Calculated properties

Compound; Symmetry; lab value; Functional; Result
CaBi3O(PO4)3; P21/m; -; HSE06; "computed minimum direct energy gap 3.30 eV; computed band gap with SOC 2.87 eV; computed min. direct gap (incl. SOC) 2.92 eV"
Cr3NaSe3; No. 176; -; HSE06; computed minimum direct energy gap 1.54 eV
C10H10LiNO3; No. 5; -; HSE06; "computed minimum direct energy gap 2.98 eV; computed band gap with SOC 2.97 eV"
BaGeAs2; No. 15; -; HSE06; "computed minimum direct energy gap 1.25 eV; computed band gap with SOC 1.15 eV"
Zn2CaN2; No. 164; band gap 1.9 eV (crystalline Zn2CaN2, powder, 300 K, optical absorption), band gap 1.8 eV (trigonal P-3m1, powder, 300 K, diffuse reflectance); HSE06; "computed minimum direct energy gap 1.89 eV; computed band gap with SOC 1.88 eV"
Zn2SrTl3F9; No. 164; -; HSE06; "computed minimum direct energy gap 5.26 eV; computed band gap with SOC 4.99 eV; computed min. direct gap (incl. SOC) 5.07 eV"
PuTiF7; P21; -; HSE06; computed minimum direct energy gap 2.24 eV
EuSiP2O8; No. 12; -; HSE06; computed minimum direct energy gap 3.82 eV